Sr2AuN [R-3m, rhombohedral]
functional: DFT (PBEsol)
V/N: 23.3 Å3/atom
experiment: Sr2AuN (Cmcm): volume 23.61 Å³/atom (diffraction)

CdZn2Se3 [P31m, trigonal]
functional: r²SCAN+D3(BJ)-ATM
V/N: 24.4 Å3/atom

LiAgAl2Sn2Se8 [Imm2, orthorhombic]
functional: DFT (PBEsol)
V/N: 23.3 Å3/atom

K2OsBr6 [C2/m, monoclinic]
functional: HSE06 hybrid DFT
V/N: 32.6 Å3/atom
experiment: K2OsBr6 (Fm-3m): volume 30.35 Å³/atom (diffraction)

gamma-Si3N4
functional: SOGGA
V/N: 8.3 Å3/atom
experiment: Si3N4 (P63/m): volume 10.39 Å³/atom (150 K, diffraction)

GeO2 [C2/m, monoclinic]
functional: SevenNet-0 (machine-learned potential)
V/N: 10.3 Å3/atom
experiment: GeO2 (P42/mnm): volume 9.26 Å³/atom (diffraction)

Zr2In [Cmcm, orthorhombic]
functional: r2SCAN meta-GGA
V/N: 22.4 Å3/atom

Zr3Pt2PdZn3 [P-62m, hexagonal]
functional: r2SCAN meta-GGA
V/N: 17.3 Å3/atom